EAM (force field) run on Co-Ni-Al compound CoNiAl2 (P4/mmm, no. 123) finished: V/N = 13.2 A^3/atom
optB88-vdW run on trigonal tellurium finished: V/N = 35.8 A^3/atom [measured: volume = 33.99 Å³/atom (diffraction)]
GFN1-xTB (tight binding) run on ordered Sn0.5Ge0.125Si0.375 (R3m, no. 160), under biaxial strain of -1% in the (0001) plane finished: elastic strain energy = 1.400 meV per atom, average in-plane stress (tensile positive) = -0.555 GPa
AM05 run on ordered WS0.75Se1.25 (P3m1, no. 156), uniaxially strained by +0.75% along [0001] finished: computed band gap = 0.74 eV
PBEsol run on gallium bismuth aluminum oxide (Ga2BiAlO6) (Cm, no. 8) finished: formation enthalpy = -1.91 eV atom⁻¹
PBEsol run on rhodium aluminide (P3m1, no. 156) finished: ρ_0λ within the basal plane = 5.892 10⁻¹⁶ Ω m², ρ_0 × λ (∥ c) = 20.47 10⁻¹⁶ Ω m²
PBEsol run on lead palladium cobalt oxide (PbPdCo2O4) (P2/m, no. 10), uniaxially strained by -1.5% along [010] finished: lattice parameter a = 4.899 angstrom, unit cell dimension b = 2.871 angstrom, c lattice constant = 6.570 angstrom, density ρ = 9.183 g/cm3, average nearest-neighbor distance ⟨d_NN⟩ = 1.971 angstrom, shortest O–neighbor distance in the first coordination shell = 1.852 angstrom
MACE-MPA-0 (machine-learned potential) run on lithium silver rhodium oxide (LiAg3Rh2O6) (C2/m, no. 12), uniaxially strained by +3% along [001] finished: elastic strain energy = 5.154 meV per atom, axial stress under uniaxial loading (tensile positive) = 4.367 GPa